Calculated properties

Crystal; Space group; Case; expt.; Functional; Result
zinc arsenide ZnAs; Pbca; wavelength: 850, thickness: 600, diameter: 5, bias: 1.2, gap: HSE06, bands: hse06; -; AMSET (on HSE06's bands); "electron drift mobility in the photodiode 433.9 cm² V⁻¹ s⁻¹; hole mobility in the photodiode 210.8 cm² V⁻¹ s⁻¹"
nickel sulfide NiS; P213; -; NiS (R3m): linear thermal expansion coefficient 14.5 10⁻⁶/K (295 K); r2SCAN, quasi-harmonic to first order; "r2SCAN-calculated average linear thermal expansivity at T = 300 K 9.6 ×10⁻⁶ K⁻¹; average linear thermal expansion coefficient from 300 to 1000 K calculated with r2SCAN 10.5 ×10⁻⁶ K⁻¹; thermodynamic Gruneisen parameter γth at T = 300 K from the r2SCAN meta-GGA 0.92; r2SCAN thermal pressure coefficient at 300 K 2.28 MPa/K"
thallium gold sulfide TlAuS; Cmce; -; -; r²SCAN; total magnetic moment per atom 0.00 μB/atom
strontium silver oxide Sr2AgO3; Immm; spin-orbit: if heavy; -; r²SCAN; "logarithmic average phonon frequency ω_log 29.0 meV; r2SCAN λ⟨ω²⟩ with spin-orbit correction where applied 243 meV²"
titanium tantalum carbide Ti4Ta2C5; C2/m; -; -; r²SCAN; "shear elastic modulus 170 GPa; elastic modulus 410 GPa"
calcium bismuth oxide Ca4Bi6O13; Amm2; -; -; r²SCAN; formation energy from the elements -1.99 eV/atom
magnesium aluminum telluride MgAl2Te4; I-4; -; -; HSEsol; formation energy from the elements -0.70 eV/atom
Cu2K2SSe; P-6m2; -; -; r2SCAN+rVV10; bulk modulus B0 46 GPa